Within DFT (PBEsol), a substitutional palladium impurity at the vanadium site in CsCl-type VRu (25% Pd) is found to have a density of states within about 0.4 eV of the Fermi level of 0.949 states/eV per atom.
Within r2SCAN meta-GGA, a substitutional lutetium impurity at the barium site in double perovskite Ba2InTaO6 (1 in 8) (remark: doubtful: it includes the strain energy of another functional's geometry) is found to have a substitution energy of 2.67 eV.
a (101)-oriented CaCu4Zn4 surface [No. 87] (15.1 Å film) was studied in HSE06 hybrid DFT, where its work function equals 4.05 eV.
Within HSE06 hybrid DFT, a substitutional lithium impurity at the palladium site (next to 4 Ag, 2 La and 6 Pd) in LaPd5Ag2 [No. 12] (1 in 20) (remark: doubtful: the average over energy may be far from the value at the Fermi level itself, and can even change the other way) is found to have a density of states within about 0.4 eV of the Fermi level of 0.173 states/eV per atom.
Within rVV10, a substitutional aluminum impurity at the platinum site (site 2 of 2) in HfPt3S8 [No. 12] (1 in 9) (remark: doubtful) is found to have a net spin moment of the cell of 0.087 μB and a largest spin moment on one atom of 0.016 μB.
LaPdZn2Si [No. 44] was studied in r2SCAN meta-GGA, where its volume equals 18.8 Å³/atom.
Within r²SCAN+D3(BJ), a neutral rubidium-on-lanthanum antisite defect in Rb2LaBiSe4 [No. 10] (32-atom cell) (remark: doubtful: the moment doesn't fit the electron count, so bands are partly filled on this k-mesh) is found to have a net spin moment of the cell of 1.689 μB and a largest spin moment on one atom of 0.103 μB.
Within HISS, Ca substituting for Mg in Sr-åkermanite (Sr2MgSi2O7) [P-421m] (1 in 4) is found to have a computed widest gap near the Fermi level of 7.151 eV and a computed gap between filled and empty levels of 7.151 eV. Experiment gives undoped Sr2MgSi2O7 (P-421m) an optical gap of 7.0 eV (roughly, between 10 K and room temperature, from the excitation spectra of Eu²⁺).
Within HISS, the (100) surface of Pt2Pd2Ni5 [C2/m] (20.8 Å film) (remark: doubtful: the cells may be in different spin or electronic states, so their differences needn't come from the stated change) is found to have a density of states within about 0.2 eV of the Fermi level of 0.236 states/eV per atom, a spin polarisation near the Fermi level of -16.60 % and a largest spin moment on one atom of 1.424 μB.
Within r²SCAN+D3(BJ)-ATM, the neutral sulfur self-interstitial in Hf4TiS10 [No. 164] (45-atom cell, from the pure elements) is found to have a formation energy of 1.53 eV.
Within HSE12, a substitutional rhenium impurity at the molybdenum site in MoNi2Si3 [No. 160] (1 in 4) is found to have a density of states within about 0.4 eV of the Fermi level of 0.308 states/eV per atom.
Within DFT (PBEsol), UPdGa [No. 189] is found to have a magnetic moment of 0.70 μB/atom.
K2CdGeSe4 [I-42m] was studied in DFT-LDA (remark: doubtful: it includes the strain energy of another functional's geometry), where its formation energy equals -0.77 eV/atom.
Within DFT (PBEsol), the (11-20) surface of HfTaVC2 [R3m] (4.7 Å film) is found to have a work function of 3.48 eV.
Ba2YO3F [No. 129] was studied in BLYP, where its electron effective mass equals 0.42 m_e.
Within mBEEF, an ultrathin sheet of Ge4Se3Te [No. 11] (1 layer) (remark: doubtful: it includes the strain energy of another functional's geometry) is found to have a formation energy of -0.05 eV/atom.
a (11-20)-oriented LaHfSbO6 surface [No. 149] (5.4 Å film) was studied in r2SCAN meta-GGA, where its ionization potential equals 6.92 eV.
Within rVV10, a neutral Se vacancy (site 4 of 5) in TaSn2SSe5 [P3m1] (36-atom cell) is found to have a density of states within about 0.4 eV of the Fermi level of 0.319 states/eV per atom.
La2Ag4AlCdIn2 [No. 99] was studied in r2SCAN meta-GGA, where its density of states within about 0.4 eV of the Fermi level equals 0.630 states/eV per atom.
Within r²SCAN+SOC, a (010)-oriented Cd3Hg2Se2Te3 surface [No. 8] (6.7 Å film) (remark: doubtful: it includes the strain energy of another functional's geometry) is found to have a surface energy of 0.25 J/m2.
The (010) surface of ZnVO3 [Cmcm] (5.1 Å film) was studied in HSE06 hybrid DFT, where its ionization potential equals 7.05 eV.
a (010)-oriented SrI2 surface [No. 61] (15.2 Å film) was studied in DFT (PBEsol), where its surface energy equals 0.20 J/m2.
Within mBEEF, a neutral H interstitial in BaSbAs2 [C2/m] (32-atom cell) is found to have a density of states within about 0.4 eV of the Fermi level of 0.232 states/eV per atom.
A substitutional gallium impurity at the zinc site in a sheet of ZnIn2Se4 (1 in 4) was studied in DFT (PBEsol) (remark: doubtful), where its computed widest gap near the Fermi level equals 0.424 eV.
Mg2AgInS4 [No. 121] was studied in r²SCAN+D4, where its computed widest gap near the Fermi level equals 2.220 eV and its computed gap between filled and empty levels equals 2.220 eV.
MgSO4 [I-4] was studied in r2SCAN meta-GGA, where its median energy of the optical transitions equals 13.66 eV.
Ba2Cu3VS6 [No. 15] was studied in rSCAN (remark: doubtful: it includes the strain energy of another functional's geometry), where its formation energy equals -1.27 eV/atom.
Sr3MgCu3 [No. 11] was studied in r2SCAN meta-GGA, where its density of states within about 0.4 eV of the Fermi level equals 0.573 states/eV per atom.
A substitutional tungsten impurity at the scandium site in ScHfSb [No. 129] (1 in 8) was studied in optB86b-vdW (remark: doubtful: it includes the strain energy of another functional's geometry), where its substitution energy equals 3.12 eV.
MgTl2SiSe4 [No. 121] was studied in AM05, where its volume equals 26.8 Å³/atom.
A substitutional silicon impurity at the tellurium site (6-fold site) in Bi2Te3-type In2Te3 [No. 166] (1 in 21) was studied in rev-vdW-DF2, where its density of states within about 0.4 eV of the Fermi level equals 0.508 states/eV per atom.
Within HSE03, a (111)-oriented Cs2WBr6 surface [No. 225] (12.2 Å film) (remark: doubtful: the cells may be in different spin or electronic states, so their differences needn't come from the stated change) is found to have a density of states within about 0.2 eV of the Fermi level of 1.039 states/eV per atom.